Calculated properties

ScPd3 in Pm-3m, no. 221, using the YPd3 cell parameters / LDA / B0 119 GPa
zinc-blende ZnS, (001)-plane biaxial strain: +2.4%, cell clamped out of plane / PBEsol / hole effective mass (harmonic mean over directions) 0.344 m0 / total energy per atom referenced to zero strain 9.226 meV atom⁻¹; vs experimental value: unstrained ZnS (zincblende, F-43m): hole mass = 0.59 m_e (300 K)
marcasite-type iron diselenide, (100)-plane biaxial strain: -1.2% / LDA / computed minimum direct band gap 0.831 eV
MgO (magnesia), (111)-plane biaxial strain: -1% / PET-OMAD-S (machine-learned potential) / total energy per atom referenced to zero strain 2.453 meV atom⁻¹ / mean in-plane normal stress in the tension-positive convention -4.212 GPa
B2 rhodium aluminide / RPBE (remark: doubtful) / mean density of states in a window of roughly ±0.4 eV centred on EF 0.311 states/eV per atom
rock-salt strontium selenide in Fm-3m, no. 225 / r²SCAN / mean atomic volume 30.9 Å³ per atom; vs experimental value: volume = 30.23 Å³/atom (diffraction)
B2AsBi in P-4m2, no. 115, using the B2AsSb cell parameters / rSCAN / computed bandgap 0.44 eV
Ge5Sn in I-4m2 / PBEsol / B0 61 GPa
BaMg2Sb2 in P-3m1 / AM05 / mean atomic volume 32.0 Å³ per atom; vs experimental value: volume = 31.92 Å³/atom (diffraction)
cubic BAs in F-43m, +3% uniaxial strain along [111] / LDA / hole effective mass (harmonic mean over directions) 0.239 m0
normal spinel magnesium aluminum oxide / r²SCAN / computed minimum direct band gap 6.160 eV
SrSn2Si2 in P-3m1, on the lattice of SrAl2Si2 / PBE / mean density of states in a window of roughly ±0.2 eV centred on EF 0.426 states/eV per atom
CdZn3O4 in P-43m, no. 215, using the MgZn3O4 cell parameters / PBE / computed bandgap 0.36 eV; vs experimental value: CdZn3O4 (alloy, P63mc): band gap = 2.46 eV (film, near-band-edge luminescence)
alpha-nickel monosulfide / PW91 (remark: doubtful) / mean Fermi speed 3.594 10⁵ m/s
β1-trinickel silicide / PBE (remark: doubtful) / mean density of states in a window of roughly ±0.2 eV centred on EF 0.477 states/eV per atom
BaAuSF in P4/nmm, no. 129 / PBEsol / mass per unit volume 8.011 g/cm3 / mean nearest-neighbor separation 2.631 Å / lattice parameter along the a axis 4.200 Å / cell parameter along the c axis 9.055 Å / average distance from the Au site to its 4 nearest neighbors 2.655 Å